We ran DFT (r2SCAN) on Mo2Cr3Si (space group P63/mmc) and found that its volume is 12.8 Å³ per atom. When KCaBi (space group P4/nmm) is calculated with DFT (PBE), the volume is 41.6 Å³ per atom. When FeAlO3 (space group R3c) is calculated with DFT (r2SCAN), the volume is 9.2 Å³ per atom. When FeAlO3 (Pna21) is measured, the volume is 9.85 Å³/atom (298 K, diffraction). When NH4SnI5 (space group P-42m) is calculated with DFT (r2SCAN), the volume is 31.2 Å³ per atom.